DFT results

According to DFT-r2SCAN, a dilute Os solute in Hf3CN2 (Immm) has an enthalpy of dissolution per Os atom of 3.22 eV, a heat of solution of osmium at its solubility limit of 3.22 eV and a misfit volume of Os of -3.7 Å3.
At the DFT-r2SCAN level, orthorhombic TiGdO3 shows a compression modulus of 193 GPa.
At the DFT-r2SCAN level, the (110) surface plane of Mo4Gd4O11 (Pbam, #55) (remark: may be polar) shows a surface energy σ of 1.57 J/m².
According to r²SCAN+rVV10, AgScSe2 (P-3m1) has a density of 6.00 g/cm³, a formation energy with respect to competing phases of -3 meV/atom and an atomization energy per atom of 4.47 eV atom⁻¹. As measured, AgScSe2 (orthorhombic, AgErSe2 type, P212121) has a density of 5.33 g/cm³ (X-ray density).
According to DFT-r2SCAN, Ag8Pt (I4/mmm, #139) has a compression modulus of 117 GPa.
At the DFT-r2SCAN level, L10 ZnPd (P4/mmm, #123) shows a cell volume per atom of 13.9 Å^3/atom. As measured, it has a volume of 14.06 Å³/atom (diffraction).
According to r²SCAN+rVV10, Ba5GaI4 (I4/m) has a cell volume per atom of 42.8 Å^3/atom.
At the DFT (LDA) level, Ga4Nb5 (P63/mcm, #193) shows a compression modulus of 184 GPa.
At the the study of a defect (r²SCAN+rVV10, against HSE06's band edges) level, the C_i defect in Zn2HgMgSe4 (I-42m, #121) shows a mid-gap defect formation energy in the most favourable chemical-potential limit of 5.12 eV and an interstitial formation energy at mid-gap (elemental reference) of 5.12 eV.
At the DFT-r2SCAN level, AlCdSbS (Pca21, #29) (remark: no self-trapped carrier was found) shows a hole self-trapping energy of 0.00 eV.
According to DFT-r2SCAN, MgNa4Si2Se6 (C2, #5) has a G-modulus of 21 GPa and an E-modulus of 51 GPa.
According to r²SCAN+rVV10, Ra4GeSiS8 (Pmc21, #26) has an E_f of -1.78 eV atom⁻¹.
According to DFT-r2SCAN, the (0001) surface of layered LiCoO2 (R-3m) (no spin) (remark: may be polar) has a surface energy σ of 2.71 J/m².
At the a search for hops corrected in HSE06 (with a learned potential, which alone relaxed some or all structures) level, Ti2ZrO6 (Pbcn, #60) (ion: O, by: vacancy, directions: 1) shows a V_O hopping barrier E_mig for the easiest percolating pathway at the HSE06 level of 0.88 eV.
At the DFT-HSE06 level, Ga2MgGeN4 (I-42m, #121) shows a computed minimum vertical gap between the valence and conduction bands of 3.40 eV and a computed band gap with SOC of 3.40 eV.
According to DFT-HSE06, CdBeSi2P4 (I-4, #82) has a computed minimum vertical gap between the valence and conduction bands of 2.05 eV.
At the r²SCANh level, Al8Ga7BiAg16S32 (I-4, #82) shows a magnetic moment per atom of 0.00 μB per atom.
At the HSEsol level, Rh8MgK7Rb16Cl48 (Cm, #8) (remark: the magnetic order is undecided) shows a magnetic moment per atom of 0.01 μB per atom.
At the r²SCAN+rVV10 level, In4SnTe7 (Pmn21) shows a compression modulus of 18 GPa.
According to DFT-r2SCAN, the (113) surface plane of ZnPt5As (P4/mmm, #123) has a vacuum work function of 5.22 eV.
At the DFT-HSE06 level, weberite Sr2Sb2O7 shows a computed band gap of 3.34 eV. Measurements on Sr2Sb2O7 (Imma) find a band gap of 4.0 eV (weberite).
At the DFT-r2SCAN level, Ta4NbC4 (I4/m) shows a computed band gap of 0.00 eV.
At the r²SCAN+rVV10 level, monoclinic NbLaO4 shows an E_f of -3.47 eV atom⁻¹.
At the DFT-HSE06 level, Bi2TeO6 (Cmce, #64) shows a computed minimum vertical gap between the valence and conduction bands of 2.86 eV and a computed band gap with SOC of 2.82 eV.
At the DFT-r2SCAN level, Mn5Al2Si (I4/mmm) shows a magnetic moment per atom of 0.00 μB per atom.
According to DFT-r2SCAN, the (10-11) surface plane of Y4Te2Se (R-3m, #166) (remark: perhaps lowered by a distortion) has a surface energy σ of 0.86 J/m².
At the DFT-r2SCAN level, LiCu5B12O24 (I-4) shows a cell volume per atom of 8.8 Å^3/atom.
According to DFT-HSE06, Ga2BaB2O7 (Cmcm, #63) has a computed minimum vertical gap between the valence and conduction bands of 6.02 eV, a density of 4.55 g/cm³ and a formation energy with respect to competing phases of -7 meV/atom.
At the DFT-r2SCAN level, Ag2RaS2 (I41/amd, #141) shows a G-modulus of 12 GPa and an E-modulus of 32 GPa.
According to DFT-r2SCAN, Sc9Al3N2 (P-3m1) has a cell volume per atom of 18.5 Å^3/atom.
According to DFT-HSE06, Sn2BaO3 (C2/c, #15) has a cell volume per atom of 21.0 Å^3/atom.
According to r²SCAN+rVV10, NbTh3C4 (Pm-3m, #221) has a G-modulus of 96 GPa and an E-modulus of 240 GPa.